Within HSE06 hybrid DFT, Mn3Co4Ge (I4/mmm) (+0.8% biaxial strain in the (100) plane) (remark: doubtful) is found to have a mean atomic volume of 13 A^3/atom.

hexagonal Ti6MoAlC4 (P-6m2) was studied in HSE06 hybrid DFT, where its mean atomic volume equals 12 A^3/atom.

CsYHgBr6 (P312) (at 2 GPa) was studied in PET-OMAD-S+D3(BJ) (machine-learned potential), where its mean atomic volume equals 33 A^3/atom.

CsI3 (R-3m) was studied in TM, where its mean atomic volume equals 45 A^3/atom. Experimentally, CsI3 (Pnma) has a volume of 47.45 Å³/atom (diffraction).

Within MS0, orthorhombic VWIrPt (Pmmm) is found to have a mean atomic volume of 14 A^3/atom.

trigonal Hf2TaC3 (P-3m1) was studied in PET-OMat-S (machine-learned potential), where its mean atomic volume equals 12 A^3/atom.

Within PET-MAD-S 1.6 (machine-learned potential), Cd2MgSTe2 (Imm2) is found to have a mean atomic volume of 31 A^3/atom.

Within HISS+SOC, cubic TiIr7 (Fm-3m) ((001) biaxial strain, ε = +1%) is found to have a mean atomic volume of 14 A^3/atom.